First-principles data

Task: estimate the r²SCAN result for Ce₃FeIn (Pm3̄m).
Answer: formation energy -0.15 eV per atom

Q: What does B3PW91 give for GdSF (P4/nmm)?
A: The theoretical band gap is 2.23 eV.
Experiment gives it a band gap of 2.53 eV (optical absorption edge).

Task: estimate the GGA-PBEsol result for Ti4Ir2Si3Ge (Cm).
Answer: volume 14.6 Å³ per atom

Task: estimate the LDA result for Ti₂Ag₃ (I4/mmm) (at p = 5 GPa).
Answer: net magnetic moment 0.00 μB per atom

Q: What does PET-OMat-S (machine-learned potential) give for MgIrRhAl (F4̄3m) (remark: without LO-TO splitting)?
A: The highest zone-center phonon frequency is 343 cm⁻¹.

Q: What does HSE give for Hf₆CoSe₂ (P6̄2m)?
A: The bulk modulus is 140 GPa.

Q: What does r²SCAN give for TiIrCoAl (F4̄3m)?
A: The elastic constant C12 is 158.7 GPa, the elastic constant C44 is 137.0 GPa, the largest spin moment on one atom is 1.285 μB, the Poisson's ratio (Hill average) is 0.280, the longitudinal speed of sound in a polycrystal is 5.914 km/s and the transverse speed of sound in a polycrystal is 3.268 km/s.

Task: estimate the HSE12 result for TiAg₂Al (P4/mmm).
Answer: elastic constant C44 71.81 GPa, largest spin moment on one atom 1.188 μB, Poisson's ratio (Hill average) 0.333, longitudinal speed of sound in a polycrystal 4.652 km/s, transverse speed of sound in a polycrystal 2.327 km/s and elastic Debye temperature 303.2 K

Q: What does r²SCAN give for Cd₃CaO₄ (Cmmm) ((001) in-plane biaxial strain of +1%, no out-of-plane cell relaxation)?
A: The theoretical smallest direct gap is 0.698 eV.

Task: estimate the LDA result for a nanosheet of BiOI (both in-plane lattice constants changed by +2.25%).
Answer: hole mass (harmonic mean over directions) 0.512 m_e, energy relative to the unstrained cell 9.649 meV/atom and mean in-plane stress, positive in tension 2.599 N/m

Task: estimate the TM result for TiCoCu (I4mm).
Answer: net magnetic moment 0.20 μB per atom

Q: What does GGA-PBEsol give for CsMnCoCl₆ (P312) (remark: doubtful)?
A: The hole mass (harmonic mean over directions) is 4.409 m_e.

Q: What does GGA-PBEsol give for Rh₃ReAs₄ (Pm)?
A: The lowest optical phonon at the zone centre (negative if imaginary) is 94.10 cm⁻¹.

Q: What does GGA-PBEsol give for NaIn₂Br₃ (C2/c) (ordered C2 structure with 56% unlike-atom pairs) (remark: doubtful: it relaxed to a cell whose proportions differ from the given one's by over 8%)?
A: The volume is 31.6 Å³ per atom.

Task: estimate the MS1 result for YFeB (P4/nmm) (remark: doubtful).
Answer: volume 15.9 Å³ per atom

Q: What does r²SCAN give for Zr2InC MAX phase (P63/mmc)?
A: The bulk modulus is 126 GPa.
In experiments on it, the bulk modulus is 127 GPa (MAX phase).

Q: What does LDA give for GeI3 (R-3) (at 4 GPa)?
A: The volume is 31.6 Å³ per atom.

Task: estimate the MACE-MPA-0 (machine-learned potential) result for InFeIr₂ (P4/mmm) (ordered P4/mmm structure with 33% unlike-atom pairs).
Answer: volume 15.5 Å³ per atom

Q: What does HSE give for Hg₂SiTe₄ (I4̄2m)?
A: The volume is 34.7 Å³ per atom.

Q: What does GGA-PBEsol give for IrGe (Pnma) (at p = 9 GPa)?
A: The reflectance at 589 nm is 42.30 %, the refractive index at 589 nm is 3.934, the extinction coefficient at 589 nm is 1.712, the refractive index at 193 nm is 2.563 and the extinction coefficient at 193 nm is 2.558.

Q: What does PBEsol+D3(BJ) give for Ca₂ZnO₃ (P3̄m1)?
A: The formation energy is -2.54 eV per atom.

Task: estimate the GGA-PBEsol result for Co₃Cu₄ (R3m).
Answer: density of states within about 0.2 eV of the Fermi level 0.665 states/eV per atom, spin polarisation near the Fermi level -49.02 % and largest spin moment on one atom 1.617 μB

Task: estimate the PBEsol+U result for layered LiCrO₂ (alternating spin-up and spin-down (101̄1) planes).
Answer: net magnetic moment 0.00 μB per atom

Q: What does GW (G0W0 from PBEsol) give for AsCl3 (R-3) (at 6 GPa)?
A: The theoretical band gap is 4.59 eV.

Q: What does r²SCAN give for Co₅Si₃ (Cmmm) (at the lattice parameters of Co₅Ge₃)?
A: The net magnetic moment is 0.50 μB per atom.

Q: What does r²SCAN give for Mg4HfAg5 (P4/mmm)?
A: The density is 7.442 g/cm³, the mean distance to the nearest neighbour is 2.865 Å, the lattice constant a is 3.195 Å, the lattice constant c is 17.82 Å and the mean distance from the Hf site to its 12 nearest neighbours is 3.040 Å.

Q: What does r²SCAN give for SrMgZnSb2 (Cmc21)?
A: The volume is 27.5 Å³ per atom.

Task: estimate the r²SCAN result for CsNa₂Au₃Sb₂ (R3̄m).
Answer: volume 28.7 Å³ per atom

Task: estimate the AM05 result for Ti₂Co₃Ge (P6₃/mmc) (remark: doubtful: it includes the strain energy of another functional's geometry).
Answer: formation energy -0.53 eV per atom

Task: estimate the HSE result for Ge-III (-1.5% isotropic strain within the (100) plane).
Answer: theoretical smallest direct gap 1.076 eV, median energy of the optical transitions 3.033 eV, energy relative to the unstrained cell 5.725 meV/atom and mean in-plane stress, positive in tension -2.609 GPa

Q: What does r²SCAN+D3(BJ) give for ZrTa₂VS₈ (P2/m)?
A: The net magnetic moment is 0.17 μB per atom.

Q: What does SOGGA give for Hg₄Zn₂S₃Te₃ (P3m1) (at p = 4.5 GPa)?
A: The volume is 25.4 Å³ per atom.